DFT (r2SCAN) run on Zr₂Sc₆KN₉ (space group P6₃/mmc, hexagonal), (0001)-oriented surface finished: E_surf = 0.8 J/m2
DFT (r2SCAN) run on TaGaZn₂N₄ (space group Pbca, orthorhombic) finished: E_f = -0.7 eV per atom
r²SCAN+rVV10 run on LaBaH₂OCl (space group P4/nmm, tetragonal) finished: B0 = 56 GPa
DFT (r2SCAN) run on Ta₈SbSe (space group P4, tetragonal) finished: E_f = -0.2 eV per atom
DFT (r2SCAN) run on W₄V₂B₂C₅ (space group P6̄m2, hexagonal) finished: B0 = 362 GPa
r²SCAN+rVV10 run on Ge₂ClF₃ (space group P2₁2₁2₁, orthorhombic) finished: modulus of elasticity in shear = 8 GPa, modulus of elasticity = 21 GPa
DFT (r2SCAN) run on ordered Rb₀.₅K₀.₅Pd₂ (space group F4̄3m, cubic) finished: net magnetic moment μ = 0.0 μB/atom
DFT (r2SCAN) run on SrTa2O6 (space group P4/mmm), (100) surface, on: cation finished: adsorption energy of H₂O at a cation site = -0.85 eV, adsorption energy of NH₃ at a cation site = -1.12 eV, E_ads(H₂O) − E_ads(NH₃) on a metal or metalloid ion = 0.27 eV
DFT (r2SCAN) run on W₂As₃ (space group C2/m, monoclinic) finished: modulus of elasticity in shear = 85 GPa, modulus of elasticity = 214 GPa
r²SCAN+rVV10 run on Zn₅Cd₂Cl₁₂ (space group P1, triclinic) finished: modulus of elasticity in shear = 8 GPa, modulus of elasticity = 20 GPa
DFT (r2SCAN) run on Cr2NbO3 (space group P4/mmm) finished: modulus of elasticity in shear = 115 GPa, modulus of elasticity = 293 GPa
DFT (r2SCAN) run on BiBeB3O7 (space group Pc), (210) surface finished: E_surf = 1.1 J/m2
DFT (r2SCAN) run on Ga₇Cu₂Co (space group P4/mnc, tetragonal) finished: E_f = -0.1 eV per atom
r²SCAN+rVV10 run on ScGdRb₂O₄ (space group P2/c, monoclinic) finished: B0 = 97 GPa
DFT (r2SCAN) run on Ca₂C₃ (space group C2/m, monoclinic) finished: Wulff-averaged surface energy = 0.86 J/m2, largest {hkl} Wulff area fraction = 31 %, degree of flatness of the equilibrium particle shape = 1.18, Wulff shape elongation = 1.25, sphericity of the Wulff shape = 0.83, 5 nm particle formation energy = -0.167 eV per atom
r²SCAN+rVV10 run on In₁₅Ag₁₅GdLiSe₁₆S₁₆ (space group P2, monoclinic) finished: cell volume per atom = 26 A^3/atom
DFT (r2SCAN) run on Sc5In7Pb8 (space group I4/m) finished: E_f = -0.2 eV per atom
hybrid DFT (HSE06) run on ordered InAs₀.₂₅P₀.₇₅ (space group P6₃mc, hexagonal) finished: calculated Eg = 1.2 eV
DFT (r2SCAN) run on VAcO₄ (space group Pnma, orthorhombic), no spin finished: cell volume per atom = 14 A^3/atom
hybrid DFT (HSE06) run on TaCu₃Se₂S₂ (space group Pmn2₁, orthorhombic) finished: calculated Eg = 1.6 eV
r²SCAN+rVV10 run on BiCaLi₇ (space group P3m1, trigonal), (101̄0)-oriented surface finished: E_surf = 0.6 J/m2
r²SCAN, with faces that a learned potential relaxed and DFT didn't run on GdScTeO6 (space group P321) finished: E_form of a 5 nm particle from MLFF-relaxed slabs not re-relaxed in DFT = -2.569 eV per atom
DFT (r2SCAN) run on Zn₄VZr (space group P6₃mc, hexagonal), Hᵢ center finished: interstitial hydrogen binding energy = -0.18 eV, relaxation volume of one H interstitial = 2.7 Å³, Δμ_tot of the cell upon incorporation of a single H atom = -0.67 μ_B, loss of net moment upon insertion of a single hydrogen atom = 0.67 μ_B
HSEsol run on In₁₄AgSr₈SbSe₁₆S₁₆ (space group Pm, monoclinic) finished: cell volume per atom = 27 A^3/atom
r²SCAN+U run on CoSO₄ (cobalt sulfate) (space group Cmcm, orthorhombic) finished: cell volume per atom = 11 A^3/atom [experimental value: CoSO4 (Pnma): volume = 11.45 Å³/atom (diffraction)]
HSE06+D3 run on Cd₅S₅HCl (space group Pm, monoclinic) finished: E_f = -0.7 eV per atom
hybrid DFT (HSE06) run on defect chalcopyrite cadmium aluminum selenide (space group I4̄, tetragonal) finished: calculated Eg = 3.1 eV [experimental value: band gap = 3.07 eV (single crystal, 85 K, transmittance and reflectance)]
r²SCAN+rVV10 run on HgGe₂₀Sb₃I₃ (space group Pm3̄n, cubic) finished: E_f = -0.1 eV per atom
DFT (r2SCAN) run on PbPt₂₄Ni₆Ho (space group P4/mmm, tetragonal) finished: E_f = -0.2 eV per atom
hybrid DFT (HSE06) run on MgAg₂GeSe₄ (space group I4̄, tetragonal) finished: calculated Eg = 1.6 eV
r²SCAN+rVV10 run on ordered Ba₀.₅Sr₀.₅O (space group R3̄m, rhombohedral), (101̄4)-oriented surface finished: ionisation energy = 3.5 eV
DFT (r2SCAN) run on ScGeO₃ (space group P3̄1m, trigonal) finished: net magnetic moment μ = 0.0 μB/atom